With DFT (r2SCAN), we obtain for Be7TaO9F [P2221, No. 17] a net magnetic moment μ of 0.0 μB per atom. With DFT (r2SCAN), we obtain for LiCl [P63/mmc] an attenuation length at a wavelength of 30.4 nm from time-dependent DFT of 344.5 nm, an attenuation length at a wavelength of 58.4 nm from time-dependent DFT of 11.0 nm, a TD-DFT reflectivity R at λ = 30.4 nm of 0.28 %, a TD-DFT reflectivity R at λ = 58.4 nm of 7.9 % and an absorption length ratio L_abs(30.4 nm)/L_abs(58.4 nm) of 31.4. Calculations on Ba5O4(O2) [Cm, No. 8] with DFT (r2SCAN) yield an ε(0) of 30. With r²SCAN+rVV10, we obtain for α-lithium metaborate a volume per atom of 9 Å³ per atom. When LiBO2 (P21/c) is measured, the volume is 9.26 Å³/atom (diffraction). With DFT-PBEsol, we obtain for BaRhSn2Sb [I4mm] a ΔE_f of -0.7 eV per atom. Calculations on Na2SnI4 [Cmcm, No. 63] with r²SCAN+rVV10 yield a net magnetic moment μ of 0.0 μB per atom. Calculations on CeRuGa2 [Cmcm, No. 63] with DFT-PBE yield a volume per atom of 19 Å³ per atom. With DFT (r2SCAN), we obtain for KB2P2 [Pmc21, No. 26] a net magnetic moment μ of 0.0 μB per atom. Calculations on RuO2 [Pa-3] with DFT (r2SCAN) yield a net magnetic moment μ of 0.0 μB per atom. With DFT (r2SCAN), we obtain for V2Mn3Si2 [Immm, No. 71] (remark: the magnetic order is undecided) a max. atomic moment of 2.86 μ_B, a saturation magnetization of 0.45 T and an abs(P(E_F)) of 25 %. Calculations on ordered Cs0.5Rb0.5PdTe2 [R-3m, No. 166] with r²SCAN+rVV10 yield a ρ of 6.22 g cm⁻³, an energy above the convex hull of competing phases of 203 meV/atom, a crystal binding energy relative to isolated atoms of 3.11 eV per atom and a density of states at the Fermi level of 0.74 per eV per atom. Calculations on zirconium vanadate (ZrV2O7) [Pnnm, No. 58] with DFT (r2SCAN) yield an ε(0) of 16. As measured, ZrV2O7 (Pa-3) has a static permittivity of 15.8 (ceramic, 298 K, above 10 MHz, excluding ionic relaxation and grain-boundary polarisation). With DD-r²SCANH with spin-orbit coupling, we obtain for Ra2AcTaO6 [R-3, No. 148] an energy by which the lowest direct gap exceeds the band gap with the DD-r2SCANH functional of 0.03 eV. Calculations on AsTe2O6F [Pmn21, No. 31] with r²SCAN+D4 (remark: without LO-TO splitting) yield a highest-frequency Γ mode without LO–TO splitting of 900 1/cm. Calculations on RbLiSnO2 [C2/m] with DFT (r2SCAN) (remark: without LO-TO splitting) yield a highest-frequency Γ mode without LO–TO splitting of 622 1/cm. Calculations on K2PuCl6 [C2/m, No. 12] with r²SCAN+rVV10 yield a ΔE_f of -2.3 eV per atom.